Relaxed structures from a DFT study of W on Ga's site in GaAs (F-43m)

They can include metastable forms and reference structures, such as a clean host or a free molecule. Learned potentials proposed many of the starting structures, and made any amorphous part.

A periodic cell (As27Ga26W, charge -1, net moment 2 μB), relaxed in DD-RSH-CAM with forces of up to 0.20 eV/Å left:
54
Lattice="-8.502 0 8.502 0 8.502 8.502 -8.502 8.502 0" pbc="T T T"
Ga -8.495 11.328 2.848
Ga -5.635 8.493 2.867
As -9.928 9.907 4.24
As -4.249 4.247 4.253
As -7.083 7.076 4.251
Ga -2.862 8.484 5.641
Ga -5.674 5.66 5.679
Ga -8.499 8.505 5.661
Ga -11.335 11.32 5.667
Ga -8.49 14.182 5.693
As -7.087 4.233 7.091
As -9.92 7.087 7.083
As -4.246 7.072 7.093
As -12.764 9.91 7.075
As -7.081 9.922 7.087
As -9.924 12.752 7.08
W -8.516 0.177 8.484
Ga -8.503 5.662 8.501
Ga -11.344 8.504 8.502
Ga -5.658 8.503 8.505
Ga -14.165 11.317 8.516
Ga -8.499 11.349 8.505
Ga -2.852 11.328 8.492
Ga -11.303 14.182 8.523
Ga -5.694 14.181 8.487
As -9.802 15.62 9.818
As -9.916 4.234 9.914
As -12.756 7.077 9.916
As -7.083 7.084 9.922
As -9.918 9.922 9.92
As -4.237 9.906 9.934
As -12.755 12.76 9.912
As -7.074 12.753 9.931
As -15.54 9.892 9.985
Ga -11.33 5.661 11.326
Ga -8.502 8.504 11.343
Ga -11.338 11.345 11.339
Ga -5.665 11.318 11.34
Ga -14.158 14.174 11.346
Ga -8.512 14.182 11.315
Ga -11.281 16.939 11.287
As -9.916 7.074 12.754
As -12.747 9.931 12.758
As -7.072 9.905 12.766
As -15.589 12.764 12.755
As -9.919 12.77 12.75
As -12.754 15.627 12.753
Ga -8.506 11.337 14.145
Ga -14.164 11.345 14.17
Ga -11.347 14.177 14.159
Ga -14.22 16.94 14.224
As -9.988 9.934 15.501
As -12.751 12.767 15.59
As -15.692 15.616 15.697

A periodic cell (As27Ga26W, charge -2, net moment 3 μB), relaxed in DD-RSH-CAM with forces of up to 0.13 eV/Å left:
54
Lattice="-8.502 0 8.502 0 8.502 8.502 -8.502 8.502 0" pbc="T T T"
As -4.246 4.252 4.247
As -7.088 7.074 4.225
As -9.919 9.912 4.219
Ga -8.495 8.506 5.645
Ga -5.668 5.681 5.671
Ga -11.34 11.303 5.656
Ga -8.476 14.168 5.701
As -7.079 4.25 7.082
As -9.921 7.093 7.074
As -4.222 7.075 7.089
As -12.78 9.911 7.075
As -7.073 9.923 7.077
As -9.93 12.739 7.066
W -8.493 0.192 8.501
Ga -8.498 5.673 8.498
Ga -11.352 8.506 8.498
Ga -5.641 8.506 8.498
Ga -14.156 11.348 8.523
Ga -8.496 11.349 8.499
Ga -11.287 14.17 8.526
Ga -5.708 14.168 8.464
As -9.767 15.588 9.776
As -9.915 4.25 9.914
As -12.775 7.074 9.903
As -7.073 7.093 9.922
As -9.92 9.923 9.92
As -4.213 9.911 9.924
As -7.064 12.743 9.931
As -12.749 12.781 9.92
As -15.527 9.977 9.986
Ga -11.24 16.914 11.248
Ga -11.328 5.682 11.322
Ga -14.166 8.518 11.333
Ga -11.344 11.35 11.344
Ga -5.656 11.303 11.339
Ga -16.98 11.356 11.349
Ga -8.525 14.166 11.294
Ga -8.498 8.506 11.351
Ga -14.139 14.191 11.357
As -12.749 9.922 12.748
As -15.572 12.784 12.75
As -12.748 15.675 12.75
As -9.909 7.075 12.768
As -7.073 9.911 12.779
As -9.924 12.779 12.75
Ga -11.357 14.187 14.141
Ga -11.332 8.522 14.163
Ga -14.152 11.35 14.154
Ga -8.518 11.351 14.152
Ga -14.254 16.913 14.253
As -9.967 9.974 15.516
As -12.745 12.777 15.576
As -15.731 15.586 15.72
Ga -11.339 11.345 16.974

A periodic cell (As27Ga26W, charge -2, net moment 1 μB), relaxed in DD-RSH-CAM with forces of up to 0.14 eV/Å left:
54
Lattice="-8.502 0 8.502 0 8.502 8.502 -8.502 8.502 0" pbc="T T T"
As -4.247 4.253 4.246
As -7.079 7.078 4.235
As -9.923 9.921 4.232
Ga -8.496 8.508 5.644
Ga -5.665 5.675 5.671
Ga -11.337 11.321 5.662
As -7.077 4.248 7.084
As -9.918 7.097 7.078
As -4.229 7.075 7.089
As -12.768 9.919 7.074
As -7.075 9.919 7.077
As -9.922 12.751 7.073
W -8.523 0.152 8.474
Ga -8.498 5.671 8.497
Ga -11.353 8.508 8.499
Ga -5.643 8.507 8.496
Ga -14.165 11.327 8.533
Ga -8.497 11.345 8.498
Ga -11.281 14.192 8.539
As -9.786 15.649 9.819
As -9.912 4.248 9.919
As -12.764 7.079 9.914
As -7.077 7.095 9.918
As -15.565 9.883 9.94
As -9.919 9.919 9.918
As -4.225 9.915 9.924
As -7.071 12.748 9.924
As -12.746 12.772 9.911
Ga -11.328 5.675 11.326
Ga -14.153 8.509 11.347
Ga -8.499 8.507 11.349
Ga -16.967 11.33 11.338
Ga -11.339 11.35 11.339
Ga -5.658 11.317 11.333
Ga -14.148 14.183 11.347
Ga -8.526 14.181 11.302
Ga -11.272 16.941 11.282
As -9.922 12.773 12.747
As -12.749 15.642 12.749
As -9.908 7.074 12.763
As -12.744 9.933 12.752
As -7.07 9.916 12.764
As -15.581 12.772 12.751
Ga -8.518 11.346 14.148
Ga -11.344 8.5 14.15
Ga -14.157 11.35 14.16
Ga -16.961 14.188 14.21
Ga -11.348 14.183 14.151
Ga -14.22 16.941 14.221
As -9.965 9.937 15.522
As -12.75 12.774 15.581
As -15.687 15.65 15.703
Ga -11.343 11.343 16.975
Ga -14.202 14.185 16.968

A periodic cell (As27Ga26W, net moment 3 μB), relaxed in DD-RSH-CAM:
54
Lattice="-8.502 0 8.502 0 8.502 8.502 -8.502 8.502 0" pbc="T T T"
Ga -2.829 0.016 2.831
Ga -8.498 5.678 2.842
Ga -2.824 5.653 2.828
Ga -8.494 11.323 2.837
Ga -5.626 8.484 2.877
As -4.25 4.247 4.252
As -7.08 7.083 4.263
As -9.915 9.92 4.259
Ga -2.872 8.48 5.628
Ga -5.673 0.016 5.673
Ga -11.335 5.669 5.67
Ga -5.675 5.653 5.677
Ga -8.498 8.502 5.674
Ga -11.329 11.342 5.674
As -7.091 4.231 7.09
As -9.916 7.083 7.088
As -4.261 7.083 7.083
As -12.745 9.921 7.088
As -7.084 9.927 7.087
As -9.915 12.766 7.088
W -8.515 0.069 8.491
Ga -14.164 5.679 8.509
Ga -8.502 5.659 8.502
Ga -2.833 5.682 8.498
Ga -11.332 8.501 8.506
Ga -5.673 8.502 8.5
Ga -14.172 11.321 8.508
Ga -8.5 11.347 8.504
Ga -2.84 11.33 8.494
As -9.911 4.231 9.914
As -12.741 7.083 9.926
As -7.086 7.082 9.917
As -9.917 9.927 9.918
As -4.255 9.921 9.916
As -12.755 12.754 9.912
As -7.084 12.767 9.921
As -9.892 15.602 9.907
As -15.538 9.866 9.973
Ga -5.668 5.668 11.334
Ga -8.504 8.502 11.33
Ga -11.334 11.342 11.336
Ga -5.672 11.34 11.331
As -9.919 7.083 12.743
As -7.088 9.921 12.748
As -12.749 9.936 12.756
As -15.59 12.755 12.752
As -9.918 12.759 12.755
As -12.753 15.6 12.754
Ga -8.503 5.681 14.169
Ga -14.168 11.342 14.173
Ga -8.511 11.332 14.159
As -9.983 9.9 15.518
As -12.751 12.758 15.592
As -15.6 15.603 15.614

A periodic cell (As27Ga26W, net moment 3 μB), relaxed in HSE06 with forces of up to 0.11 eV/Å left:
54
Lattice="-8.502 0 8.502 0 8.502 8.502 -8.502 8.502 0" pbc="T T T"
Ga -2.839 0.021 2.841
Ga -5.669 2.841 2.832
Ga -2.826 5.649 2.828
Ga -8.496 5.672 2.849
Ga -8.495 11.332 2.848
Ga -5.622 8.484 2.882
As -4.249 4.248 4.253
As -7.076 7.082 4.264
As -9.914 9.921 4.263
Ga -2.877 8.482 5.623
Ga -5.663 0.021 5.662
Ga -2.831 2.841 5.672
Ga -5.674 5.649 5.676
Ga -11.332 5.673 5.673
Ga -8.496 8.5 5.674
Ga -5.668 11.337 5.673
As -7.092 4.23 7.091
As -9.913 7.086 7.091
As -4.261 7.082 7.079
As -12.742 9.919 7.09
As -7.087 9.925 7.09
As -9.916 12.763 7.085
W -8.513 0.063 8.493
Ga -14.158 5.672 8.512
Ga -8.502 5.659 8.502
Ga -2.841 5.674 8.495
Ga -11.33 8.5 8.508
Ga -5.672 8.501 8.497
Ga -14.16 11.33 8.507
Ga -8.5 11.348 8.504
Ga -2.852 11.339 8.495
As -9.911 4.23 9.914
As -12.74 7.082 9.929
As -7.089 7.086 9.914
As -9.914 9.925 9.916
As -4.259 9.921 9.916
As -12.753 12.756 9.925
As -7.084 12.765 9.923
As -9.908 15.592 9.921
As -15.529 9.881 9.979
Ga -5.672 5.672 11.331
Ga -8.506 8.501 11.33
Ga -11.333 11.337 11.334
As -9.924 7.081 12.743
As -7.088 9.922 12.743
As -12.75 9.94 12.755
As -15.578 12.756 12.754
As -9.929 12.76 12.752
As -12.753 15.588 12.753
Ga -8.51 11.341 14.148
Ga -8.505 5.675 14.161
As -9.988 9.912 15.513
As -12.753 12.76 15.58
As -15.585 15.593 15.599

A periodic cell (As27Ga26W, charge +1, net moment 2 μB), relaxed in DD-RSH-CAM:
54
Lattice="-8.502 0 8.502 0 8.502 8.502 -8.502 8.502 0" pbc="T T T"
Ga -2.839 2.844 0.034
Ga -5.638 5.644 0.029
Ga -2.853 0.05 2.85
Ga -5.673 2.841 2.833
Ga -0.033 2.847 2.838
Ga -2.844 5.67 2.844
Ga -5.653 8.503 2.849
Ga -8.481 5.644 2.865
As -4.25 4.244 4.252
As -7.082 7.093 4.253
As -9.912 9.921 4.265
Ga -0.029 5.646 5.638
Ga -5.652 0.05 5.651
Ga -8.476 2.844 5.667
Ga -2.831 2.839 5.669
Ga -11.334 5.674 5.672
Ga -5.662 5.67 5.656
Ga -8.502 8.495 5.676
Ga -2.847 8.502 5.657
Ga -5.679 11.333 5.677
As -7.082 4.271 7.078
As -9.918 7.081 7.086
As -4.259 7.093 7.077
As -12.737 9.921 7.091
As -7.085 9.914 7.086
As -9.911 12.748 7.092
Ga -5.663 2.848 8.464
Ga -2.866 5.645 8.469
Ga -8.502 5.671 8.502
Ga -11.328 8.495 8.503
Ga -5.677 8.495 8.502
Ga -8.502 11.323 8.502
W -8.495 16.926 8.51
As -9.924 4.271 9.925
As -12.748 7.094 9.925
As -7.086 7.082 9.919
As -15.609 9.914 9.893
As -9.918 9.914 9.919
As -4.269 9.923 9.914
As -12.765 12.741 9.923
As -7.093 12.75 9.914
As -9.95 15.563 9.942
Ga -5.672 5.674 11.332
Ga -8.503 8.496 11.329
Ga -11.328 11.332 11.326
As -9.925 7.094 12.749
As -7.093 9.923 12.74
As -15.583 12.742 12.743
As -12.752 9.949 12.756
As -9.927 12.74 12.766
As -12.753 15.598 12.753
As -9.89 9.904 15.622
As -12.74 12.739 15.582
As -15.56 15.564 15.562
